Calculated properties

cubic niobium nitride in Fm-3m; r²SCAN+SOC; volume per atom: 10.7 Å³/atom; vs measured: volume 10.52 Å³/atom (diffraction)
trigonal Ce2HfO6 in P-3m1; DFT-PBEsol; volume per atom: 12.3 Å³/atom